DFT results

CdZn3Se4 (No. 6) by DSH → calculated Eg^dir 2.585 eV [observed: CdZn3Se4 (alloy, F-43m): band gap 2.46 eV (film, 15 K, photoluminescence)]
TiAlC2 (No. 123) by DFT (PBEsol) → compression modulus 226 GPa
CaRuCoSi2 (I-4m2) by MACE-MPA-0 (machine-learned potential) → softest optical mode frequency at q = 0 (negative if unstable) 157.0 cm-1
TiIrGe (No. 187) by DFT (PBEsol) → compression modulus 212 GPa
rutile SnO2 (No. 136) by hybrid DFT (HSE06) → calculated Eg^dir 2.794 eV [observed: band gap 3.6 eV (tetragonal)]
SrHOI (No. 186) by DFT (r2SCAN) → softest optical mode frequency at q = 0 (negative if unstable) 29.61 cm-1, mean clamped-ion dielectric constant 3.254, polarization-averaged long-wavelength refractive index 1.804, double refraction (ne − no) -0.005
AgCuIn2Te4 (No. 121) by DFT-LDA → compression modulus 55 GPa
AlN (No. 216), -3% [110] uniaxial strain, lateral dimensions fixed by DFT (r2SCAN) → E(ε) − E(0) 13.28 meV/atom, uniaxial stress σ (positive in tension) -13.94 GPa
HfZrSnS6 (No. 146), under 1 GPa pressure by r2SCAN+D3(BJ) → calculated band gap Eg 0.7 eV
YGaCO (R-3m) by MACE-MPA-0 (machine-learned potential) → enthalpy of formation -1.4 eV atom⁻¹
LaSc2Ga3 (No. 123) by r2SCAN+SOC → mean atomic volume 21 Å3/atom
Ga4GeP2Se (No. 121) by hybrid DFT (HSE06) → conduction-band effective mass 0.32 m_e
MgSnO3 (No. 11) by r2SCAN+rVV10 → enthalpy of formation -2.2 eV atom⁻¹
Fe3As2 (P-3m1) by DFT (PBEsol) → DOS within ~0.2 eV of EF 1.077 states/eV per atom, spin polarization ratio near the Fermi energy -45.99 %, Hill shear modulus 62.56 GPa, isotropic Young's modulus in the Voigt–Reuss–Hill (VRH) scheme 166.9 GPa, elastic stiffness c11 266.7 GPa, elastic stiffness c12 125.0 GPa
CaMnS2O8 (C2/m) by DFT (PBEsol) (remark: doubtful: two programs disagree under PBEsol) → softest optical mode frequency at q = 0 (negative if unstable) -25.09 cm-1
half-Heusler HfPtGe (No. 216) by mTASK → reciprocal of the direction-averaged inverse hole effective mass 0.272 m_e
Sc4InC2S (No. 187) by PET-MAD-S 1.6 (machine-learned potential) → softest optical mode frequency at q = 0 (negative if unstable) 62.58 cm-1
ReAgF6 (No. 148) by WC → mean atomic volume 14 Å3/atom
Ir2Pt (No. 139) by OFR2 → DOS within ~0.2 eV of EF 1.232 states/eV per atom, mean Fermi velocity ⟨vF⟩ 4.810 10⁵ m/s
MgScPtRh (No. 216) by PET-MAD-S 1.6 (machine-learned potential) (remark: without LO-TO splitting) → maximum zone-center phonon frequency (no LO-TO splitting) 296 cm-1
chalcopyrite ZnSnAs2, -2.4% [001] uniaxial strain by PBEsol+U → mean atomic volume 25 Å3/atom [observed: unstrained ZnSnAs2 (I-42d): volume 25.04 Å³/atom (diffraction)]
CsRbSr2As2 (No. 99) by PET-MAD-S 1.6 (machine-learned potential) → mean atomic volume 41 Å3/atom
PbGe3 (No. 63) by BEEF-vdW → mean atomic volume 29 Å3/atom
TiTaRuAl (No. 47) by PET-MAD-S 1.6 (machine-learned potential) (remark: doubtful: it relaxed to a cell whose proportions differ from the given one's by over 8%; without LO-TO splitting) → maximum zone-center phonon frequency (no LO-TO splitting) 381 cm-1